VIr3 (Pm-3m), neutral O interstitial, 32-atom cell, V-rich | DFT (PBEsol) | E$_{form}$ 1.70 eV
ordered Ga$_{0.5}$Al$_{0.5}$InO$_3$ (Pm) | DFT (PBE) | effective mass of electrons 0.20 mₑ
cubic GaP, (110) slab, thickness t = 9.6 Å | rSCAN | electron affinity 4.37 eV; vs measured: electron affinity = 3.45 eV (single crystal, (110) face, cleaved surface, approximate preliminary value, photoemission)
Ag5Cl3Br2 (Immm), (100) surface, 3.9 Å film | DFT (PBEsol) | electron affinity 3.99 eV
As$_2$S$_8$TiZn (C2), 2D form, 2L | DFT-LDA | electron affinity 5.75 eV
ordered W$_{0.5}$Mo$_{0.5}$SeTe (P3m1), Bi-for-Te substitution (site 3 of 4), 1 in every 12 substituted | rev-vdW-DF2 | substitution energy E$_{sub}$ 1.51 eV
TeZn, thin film exposing the (110) face, thickness ≈ 9 Å | DFT (PBE) | lattice parameter a 4.370 angstrom | unit cell dimension b 6.180 angstrom | mean nearest-neighbor separation 2.627 angstrom | thickness between the outermost atoms 6.985 angstrom
S$_2$W (P6$_3$/mmc), 2D form, 3L | PBE+D3(BJ) | ionisation energy 5.14 eV; vs measured: S2W (R3m): ionisation energy = 5.74 eV (film, 1 layer)
MgHgI4 (P21/m) | PBE+D3(BJ) | lowest optical-branch frequency at the BZ center (negative for an imaginary mode) 15.42 1/cm
AlInN$_3$Sc (P3m1), Pb-for-In substitution, biaxial ε$_∥$ = -1.5% on (0001), doping level 1/4 | HSE03 (remark: doubtful: the moment doesn't fit the electron count, so bands are partly filled on this k-mesh) | calculated maximum gap around the Fermi energy 0.550 eV | calculated energy of the lowest unoccupied state relative to the highest occupied state 0.000 eV | net μ$_{spin}$ per cell 0.750 μ_B | largest local magnetic moment (spin contribution) 0.196 μ_B
GaLi$_2$Pd (F$\bar{4}$3m), (110) slab, thickness t = 10.6 Å | DFT (PBE) | density of states within about 0.2 eV of the Fermi energy 0.368 states/eV per atom
CSTa$_2$ (R$\bar{3}$m), (11$\bar{2}$0) slab, thickness t = 4.9 Å | DFT (PBEsol) | density of states within about 0.2 eV of the Fermi energy 0.528 states/eV per atom